{"formula": "GeSi3", "sg": "P-4m2", "case": "+3% biaxial strain in the (100) plane", "experiment": "Si0.75Ge0.25 (diamond-type random alloy, Fd-3m): highest zone-centre phonon = 502 cm⁻¹ (film, 300 K, Raman scattering)", "xc": "Tersoff (force field)", "remark": "without LO-TO splitting", "ω_max(Γ) [cm⁻¹]": 499}
{"formula": "tetragonal ordered SnS0.5Se0.5", "sg": "P4/mmm", "case": "uniaxial strain ∥ [100]: -1.6%", "xc": "SevenNet-0 (machine-learned potential)", "remark": "without LO-TO splitting", "ω_max(Γ) [cm⁻¹]": 69}
{"formula": "hexagonal ReB2", "sg": "P63/mmc", "case": "+1% uniaxial strain along [1-100]", "xc": "PET-OMat-S (machine-learned potential)", "remark": "without LO-TO splitting", "ω_max(Γ) [cm⁻¹]": 769}
{"formula": "tetragonal TiRu", "sg": "P4/nmm", "xc": "PET-OMat-S (machine-learned potential)", "remark": "without LO-TO splitting", "ω_max(Γ) [cm⁻¹]": 282}